DFT results

orthorhombic TiGeSi (Cmmm) by DFT (r2SCAN) -> formation energy -0.24 eV/atom
rhombohedral ZnZr₂N (R3̄m) by PET-OMat-S (machine-learned potential) -> formation energy -1.03 eV/atom
tetragonal PtMn₃N (P4̄m2) by hybrid DFT (HSE06) -> formation energy -0.59 eV/atom
monoclinic CoFe₂Rh₆Zr₃ (C2/m) by DFT (PBEsol) (remark: not the ground state) -> formation energy -0.49 eV/atom
trigonal WTi₂ (P3̄m1) by DFT (PBEsol) -> formation energy -0.02 eV/atom
SnTe3 (P4/mmm) by DFT (r2SCAN) -> formation energy -0.06 eV/atom
orthorhombic TiNaKRbOF₅ (Imm2) by DFT (r2SCAN) -> formation energy -3.31 eV/atom
rhombohedral YCaAsS (R3m) by DFT (PBEsol) -> formation energy -1.82 eV/atom
tetragonal CaFr₂H₄ (I4/mmm) by SOGGA -> formation energy -0.31 eV/atom
In3Ga3N5As (P3m1) by hybrid DFT (HSE06) (remark: doubtful: it includes the strain energy of another functional's geometry) -> formation energy -0.12 eV/atom
cubic Al₂Ir₆B (Fm3̄m) by DFT (r2SCAN) -> formation energy -0.44 eV/atom
SrNi2As2 (P-3m1) by DFT (r2SCAN) -> formation energy -0.65 eV/atom
trigonal Zn₃S₂Te (P3m1) by DFT (r2SCAN) -> formation energy -0.78 eV/atom
TaFeCoSi (F-43m) by DFT (PBEsol) -> formation energy -0.48 eV/atom
orthorhombic Ti₂LaKO₆ (Imm2) by MACE-MPA-0+D3(BJ) (machine-learned potential) -> formation energy -3.25 eV/atom
orthorhombic W₂NbSi₆ (C222) by MS-B86bl -> formation energy -0.34 eV/atom
ScGeTe3 (P-31m) by SevenNet-0+D3(BJ) (machine-learned potential) -> formation energy -0.67 eV/atom
rhombohedral Cd₃HgS₂Se₂ (R3m) by DFT (PBEsol) -> formation energy -0.50 eV/atom
orthorhombic FeGeO₃ (Pmma) by DFT (r2SCAN) (remark: doubtful: it includes the strain energy of another functional's geometry) -> formation energy -1.54 eV/atom
Ti4ZnC2S (P-6m2) by hybrid DFT (HSE06) -> formation energy -1.04 eV/atom
ScCo2BSi (I4mm) by DFT (r2SCAN) -> formation energy -0.64 eV/atom
orthorhombic Nb₂Zr₂CN₃ (Cmmm) by DFT (r2SCAN) -> formation energy -1.37 eV/atom
In3Al2P4Sb (Imm2) by DFT (r2SCAN) -> formation energy -0.42 eV/atom
ZrPd3 (Pm-3m) by hybrid DFT (HSE06) -> formation energy -0.98 eV/atom [experiment: ZrPd3 (P63/mmc): formation enthalpy -338 kJ/mol]